C3H9B3Cl9N3Si3 (R3c): calculated and measured properties

Volume. Calculations give 16.21 Å³/atom with r2SCAN+rVV10. In the lab it is 17.36 Å³/atom (diffraction).